Task: estimate the DFT-PBE result for ZnHg2Te3 [Imm2] (-2.25% uniaxial strain along [100], other dimensions held).
Answer: energy relative to the unstrained cell 3.453 meV/atom and uniaxial stress, positive in tension -1.417 GPa

Task: estimate the SevenNet-0 (machine-learned potential) result for InGaPAs [I212121] (-1.5% uniaxial strain along [010]).
Answer: energy relative to the unstrained cell 0.968 meV/atom and uniaxial stress, positive in tension -0.818 GPa

Task: estimate the hybrid DFT (HSE06) result for HfSTe [F-43m].
Answer: calculated band gap 0.31 eV

Q: What does DFT-PBE give for Hf3MoN2 [Amm2]?
A: The density of states within about 0.2 eV of the Fermi level is 0.470 states/eV per atom.

Q: What does WC give for CuMgCaS3 [P-62c] (remark: doubtful)?
A: The density of states within about 0.4 eV of the Fermi level is 0.515 states/eV per atom.

Task: estimate the DFT (r2SCAN) result for a sheet of WMoO6 (-1% biaxial strain in its plane).
Answer: hole mass (harmonic mean over directions) 1.154 m_e, energy relative to the unstrained cell 2.913 meV/atom and mean in-plane stress, positive in tension -2.405 N/m

Task: estimate the DFT-PBE result for SiC [P3m1] (+1.5% biaxial strain in the (0001) plane, other dimensions held).
Answer: static dielectric constant 10.6
In the lab, unstrained SiC (6H, P63mc) shows a static permittivity of 9.66.

Task: estimate the DFT-PBE result for Sn4AuPdSb4 [C222] (+2.4% uniaxial strain along [010], other dimensions held).
Answer: calculated band gap 0.00 eV

Q: What does hybrid DFT (HSE06) give for Ir2Ag3LiO6 [C2/m]?
A: The magnetic moment is 0.17 μB per atom.

Q: What does MEAM (force field) give for Pt2Mo [Immm] (+1.2% biaxial strain in the (001) plane)?
A: The energy relative to the unstrained cell is 5.433 meV/atom and the mean in-plane stress, positive in tension is 4.837 GPa.

Q: What does DFT-PBE give for VCrSe4 [Imma] (at 0.5 GPa)?
A: The density of states within about 0.4 eV of the Fermi level is 0.678 states/eV per atom, the spin polarisation near the Fermi level is 63.58 % and the largest spin moment on one atom is 2.516 μB.

Q: What does DFT-PBE give for a two-dimensional (2D) nanosheet of SbInSe2Te?
A: The ionization energy is 5.22 eV.

Task: estimate the rev-vdW-DF2 result for TaWSe2Te2 [P-6m2] (at 6 GPa).
Answer: change in volume -9.815 %

Q: What does rev-vdW-DF2 give for Sn6S [P-31c] (+1% biaxial strain in the (0001) plane)?
A: The density of states within about 0.4 eV of the Fermi level is 0.523 states/eV per atom and the mean in-plane stress, positive in tension is 0.774 GPa.

Q: What does DFT-PBEsol give for HgMg2S2Se [P3m1] (on the lattice of Cd2HgS2Se) (remark: without LO-TO splitting)?
A: The highest zone-center phonon is 306 cm⁻¹.

Q: What does PET-MAD-S 1.6 (machine-learned potential) give for CuBa2Tl2O6 [Cmce] (-0.8% biaxial strain in the (001) plane)?
A: The volume is 15.8 Å³ per atom.
When unstrained CuBa2Tl2O6 (Cmce) is measured, the volume is 15.87 Å³/atom (diffraction).